Simulation summary

At the hybrid DFT (HSE06) level, Bi substituting for Sn in CdSnO3 [Pnma] (12.5% Bi) (remark: doubtful) shows a computed largest spacing between adjacent energy levels near the Fermi level of 1.542 eV. When undoped CdSnO3 (Pnma) is measured, the band gap is 3.0 eV (powder). At the r2SCAN+SOC level, Pd(Ag) in InAgNi4 [F-43m, cubic] (1/4 substitution) (remark: not the ground state; doubtful) shows a substitution energy of -0.68 eV. At the PET-OMAD-S (machine-learned potential) level, V(Ge)⁰ in CrSi2-type NbGe2 (in the germanium-rich limit, using a cell of 27 atoms) shows a formation energy E_f of 1.49 eV. According to DFT-PBEsol, Ir2CeGe2 [P4/nmm, tetragonal] (remark: doubtful) has a density of electronic states g(E) within roughly 0.2 eV on either side of the Fermi level of 0.968 states/eV per atom. According to DFT-PBEsol, Ga3PAs2(010) [Cc, monoclinic] (5.9-Å-thick slab) has an E_vac − E_CBM of 4.94 eV. At the DFT (r2SCAN) level, Al3Cu2Ir2Ru3 [P-1, triclinic] shows a density of electronic states g(E) within roughly 0.4 eV on either side of the Fermi level of 0.847 states/eV per atom. According to DFT (LDA), AlNiRuMn(110) [F-43m, cubic] (8.2-Å-thick slab) has a net spin moment of 0.91 μ_B/atom. According to DFT (LDA), MoV2Ti(110) [Fm-3m, cubic] (6.5-Å-thick slab) has a density of electronic states g(E) within roughly 0.2 eV on either side of the Fermi level of 1.623 states/eV per atom. At the BEEF-vdW level, N(i)⁰ in Ga2MnMo3C2 [P3m1, trigonal] (32-atom supercell) shows a density of electronic states g(E) within roughly 0.4 eV on either side of the Fermi level of 0.539 states/eV per atom, a spin polarisation of the electronic states near the Fermi level of -11.22 %, a total magnetization of the cell of 8.117 μ_B and a largest on-site spin moment of 2.514 μ_B. At the SOGGA level, Sc2N [R-3m, rhombohedral] shows a computed band gap E_g of 0.00 eV. According to r2SCAN+D3(BJ), AlInGa6Te6S2 [Cm] has a theoretical density of 5.021 g/cm3, an avg. NN distance r_NN of 2.512 Å, a cell parameter a of 34.03 Å, a lattice constant b of 3.986 Å, a unit-cell edge length c of 6.919 Å and a β (conventional cell) of 101.6 °. According to DFT (r2SCAN), Pt(Zr)⁰ in Pt6VZr [P4/mmm, tetragonal] (32-atom supercell) has a mean outward relaxation of the nearest neighbours around the defect of 0.016 Å and a maximum displacement of a host atom from its unrelaxed position of 0.025 Å. At the DFT (r2SCAN) level, Pd(Lu)⁰ in PdLuAs [P31m, trigonal] (27 atoms per supercell, pure elements as reference) shows a formation energy E_f of 3.10 eV. According to MACE-MPA-0 (machine-learned potential), Sr2GeO4 [Fddd, orthorhombic] has a volume of 16.6 A^3/atom. At the hybrid DFT (HSE06) level, the (100) surface of BaZnTiSe4 [P4/nbm] (8.1 Å film) shows an E_vac − E_CBM of 3.67 eV. At the hybrid DFT (HSE06) level, Ga2Zr2Hf [P4/mbm, tetragonal] shows a bulk modulus of 121 GPa.